Simulation summary

crystal  space group  system  method  result  experimental value
stannite Cu2CdSnS4  I-42m  +2.4% biaxial strain in the (001) plane  SevenNet-l3i5 (machine-learned potential)  strain energy E_s 4.606 meV per atom; ⟨σ_∥⟩ (tension positive) 1.395 GPa  -
Pb2BiVO6  Pmm2  -  MACE-MPA-0 (machine-learned potential)  volume 17.3 Å³/atom  Pb2BiVO6 (Pc): volume 16.36 Å³/atom (diffraction)
Pb4S2TeSe  Pm  -  rVV10  volume 30.9 Å³/atom  -
alpha-quartz GeO2  -  -  HSE06  calculated min. direct gap 5.187 eV  band gap 6.6 eV (hexagonal, quartz type)